Calculated properties

Ca2Ta2O7 (Fd-3m), +1.6% uniaxial strain along [111] by DFT (r2SCAN) → V/N 13.1 Å³ per atom [observed: unstrained Ca2Ta2O7 (Fd-3m): volume 12.67 Å³/atom (diffraction)]
SnU (Pm-3m) by DFT (r2SCAN) → V/N 26.6 Å³ per atom
Sn5Au6 (C2/c), (001) in-plane biaxial strain of +0.75% by hybrid DFT (HSE06) → V/N 22.6 Å³ per atom
molybdenum digermanide (P6_222) by MS1 → V/N 14.9 Å³ per atom [observed: MoGe2 (Pnma): volume 15.65 Å³/atom (diffraction)]
ScZr2Au3Al3 (Amm2) by DFT-PBEsol → V/N 18.2 Å³ per atom
C12H10Cl2ZnN2O4 (P-1), -1.5% uniaxial strain along [100] by PET-MAD-S 1.6+D3(BJ) (machine-learned potential) → V/N 10.2 Å³ per atom
RhCo4 (I4/m) by DFT (LDA) → V/N 10.8 Å³ per atom
Zn2LaSrSi2 (P-3m1), (0001) in-plane biaxial strain of +2.25% by WC → V/N 23.1 Å³ per atom
GaCdCuS3 (Cc), P1 ordered phase, 71% dissimilar pairs by r2SCAN+D3(BJ) → V/N 20.3 Å³ per atom
hcp cadmium, under 3 GPa by optB88-vdW (remark: doubtful: the k-mesh, or the interpolation on it, may be too coarse) → V/N 21.0 Å³ per atom [observed: Cd (P63/mmc) at ambient pressure: volume 21.59 Å³/atom (diffraction)]
PbLaO2Br (I4mm) by DFT (r2SCAN) → V/N 22.3 Å³ per atom
Bi2CN2O2 (P-3m1) by vdW-DF-C09 → V/N 15.8 Å³ per atom
C6H8Cl2N2Pt (P2/c) by rVV10 → V/N 11.3 Å³ per atom [observed: volume 11.66 Å³/atom (296 K, diffraction)]
Ga3AgAsPSe2 (P2), ordered Pmm2 structure by PET-OMAD-S (machine-learned potential) → V/N 22.8 Å³ per atom
C3H9Br2IS (C2/c) by DFT (r2SCAN) → V/N 15.4 Å³ per atom [observed: volume 15.46 Å³/atom (293 K, diffraction)]
Fe3Cr5Mn3Si5 (R3m) by DFT (r2SCAN) (remark: doubtful) → V/N 12.1 Å³ per atom
BiAuRb2Cs3Sb (R3m) by hybrid DFT (HSE06) → V/N 45.2 Å³ per atom
Hf2V2O7 (C2/m) by DFT-PBEsol → V/N 13.0 Å³ per atom
In2AgAu (P3m1), under 2 GPa by DFT-PBEsol → V/N 19.9 Å³ per atom
Cd2GaZr (I4/mmm) by PET-OMAD-S (machine-learned potential) → V/N 19.6 Å³ per atom
SnNiMn (F-43m) by DFT (r2SCAN) → V/N 17.1 Å³ per atom
ZnNi8 (I4/mmm), -2% strain applied along the [110] axis by DFT-PBEsol → V/N 10.5 Å³ per atom
stannite SnCu2MgS4 by DFT (r2SCAN) → V/N 20.6 Å³ per atom
Ni3Pt2B2 (C2/m), under 4.5 GPa by MACE-MPA-0 (machine-learned potential) → V/N 10.5 Å³ per atom